Computed values

Task: estimate the PBEsol result for Ta2NbC2 (space group C2/c).
Answer: elastic Debye temperature θD 489.1 K

Q: What does LDA give for BeZnSTe (space group R3m, No. 160) (+1.6% uniaxial strain along [0001])?
A: The strain energy is 2.031 meV atom⁻¹ and the uniaxial stress (tension positive) is 2.059 GPa.

Q: What does HSE06 give for TlSnGaF₆ (space group P3, No. 143)?
A: The calculated Eg is 5.26 eV.

Task: estimate the optB88-vdW result for rock-salt InAs (space group Fm-3m) (-4.5% uniaxial strain along [110]).
Answer: average volume per atom 24.0 Å^3/atom
In the lab, unstrained InAs (F-43m) shows a volume of 27.79 Å³/atom (diffraction).

Task: estimate the HSE06 result for TlIn4Br5 (space group Immm).
Answer: calculated Eg 2.06 eV

Task: estimate the PBEsol result for ordered Cd₀.₂₅Hg₀.₇₅Te (space group I4̄2m, No. 121) (at 3 GPa).
Answer: calculated Eg 0.00 eV

Q: What does HSE06 give for VNi₆Bi (space group P4/mmm, No. 123)?
A: The average volume per atom is 12.2 Å^3/atom.

Q: What does LAK give for Ru₂Ni₂GeSi (space group P4mm, No. 99) (on the lattice of Pt2Ni2GeSi)?
A: The DOS near EF (about ±0.2 eV) is 0.295 states/eV per atom, the spin polarization P close to the Fermi level is -53.73 % and the max. atomic spin moment ms is 1.402 μB.